At the B1WC level, ScInS2 in R-3m shows a cell volume per atom of 21.7 Å³ per atom.
According to LDA, MnFeHfGe2 in I-4m2 has a cell volume per atom of 14.1 Å³ per atom.
At the r²SCAN level, LiBSe2 in I-42d (ε_[001] = -0.5%, uniaxial) shows a cell volume per atom of 17.7 Å³ per atom.
At the PBEsol level, TaCo in P4/mmm shows a cell volume per atom of 13.7 Å³ per atom.
At the HSE06 level, B2 RuGa (biaxial ε∥ = +0.75%, (001) plane) shows a cell volume per atom of 13.5 Å³ per atom. Experimentally, unstrained RuGa (Pm-3m) has a volume of 13.64 Å³/atom (diffraction).
At the PBEsol level, In4GaScSb6 in Pmm2 shows a cell volume per atom of 33.7 Å³ per atom.
According to r²SCAN, InGa5AsSb5 in P3m1 has a cell volume per atom of 28.8 Å³ per atom.
According to PBEsol, Li2YbGdF8 in I-4 has a cell volume per atom of 11.8 Å³ per atom.
According to r2SCAN+SOC, Rh3AgCu2Al2 in Pmmm (ε_[010] = +1.6%, uniaxial) has a cell volume per atom of 13.5 Å³ per atom.
According to rev-vdW-DF2, Hf2S3Te in C2/m (ε_[010] = +2%, uniaxial) has a cell volume per atom of 24.4 Å³ per atom.
According to r²SCAN, La2Pd2In in P4/mbm has a cell volume per atom of 24.9 Å³ per atom.
According to PBEsol, CrTi2NbN4 in Cm (spins 120° spiral) has a cell volume per atom of 9.4 Å³ per atom.
According to PBEsol, K2ScRuO6 in Fm-3m has a cell volume per atom of 12.4 Å³ per atom.
According to rigid-ion Morse (force field), SrCaO2 in R-3m (biaxial ε∥ = +1%, (0001) plane) has a cell volume per atom of 15.4 Å³ per atom.
According to PET-OMat-S (machine-learned potential), WNi7 in P-6m2 (-3% uniaxial strain along [1-100]) has a cell volume per atom of 11.2 Å³ per atom.
At the PBEsol level, SrPbIn2Al2Te8 in P422 shows a cell volume per atom of 33.1 Å³ per atom.
At the PET-OMat-S (machine-learned potential) level, zinc-blende GaSb in F-43m shows a cell volume per atom of 30.0 Å³ per atom.
According to SCAN+rVV10, GaAl3N3As in P3m1 has a cell volume per atom of 13.0 Å³ per atom.
According to r²SCAN, Cu2HgSiSe4 in I-42m has a cell volume per atom of 22.5 Å³ per atom.
At the r²SCAN level, Hf2ZrVN4 in Pmmm (under an applied pressure of 6 GPa) shows a cell volume per atom of 11.0 Å³ per atom.
According to r²SCAN, NbV4Rh in F-43m (ε_[001] = -1.5%, uniaxial) has a cell volume per atom of 14.2 Å³ per atom.
According to PBEsol, hexagonal La2O2S (ε_[1-100] = -1%, uniaxial) has a cell volume per atom of 19.2 Å³ per atom. As measured, unstrained La2O2S (P-3m1) has a volume of 19.70 Å³/atom (diffraction).
At the BLYP level, SrCu4P3 in P4/mmm shows a cell volume per atom of 17.0 Å³ per atom.
According to EAM (force field), W2NiPt in Pmm2 (under an applied pressure of 2 GPa) has a cell volume per atom of 15.2 Å³ per atom.
At the PBEsol level, CaSiSeO6 in P312 shows a cell volume per atom of 11.1 Å³ per atom.
According to r²SCAN, Sr2Cu3O5 in Cmmm (biaxial ε∥ = -2%, (010) plane) has a cell volume per atom of 12.8 Å³ per atom.
According to PET-OMat-S (machine-learned potential), Ru4Cu in Immm has a cell volume per atom of 13.5 Å³ per atom.
According to PBEsol, In4AlP3As2 in Imm2 has a cell volume per atom of 25.3 Å³ per atom.
According to r²SCAN, Sr4Bi2S in I4/mmm has a cell volume per atom of 38.0 Å³ per atom.
According to PET-MAD-S 1.6 (machine-learned potential), Au4SnGeSb2 in P2/m (remark: doubtful: it relaxed to a cell whose proportions differ from the given one's by over 8%) has a cell volume per atom of 22.1 Å³ per atom.
According to PET-MAD-S 1.6 (machine-learned potential), BaSrMg2Ag2 in Cmmm has a cell volume per atom of 29.7 Å³ per atom.
At the PET-OMat-S (machine-learned potential) level, AgAu2Fe4 in Cmmm shows a cell volume per atom of 14.9 Å³ per atom.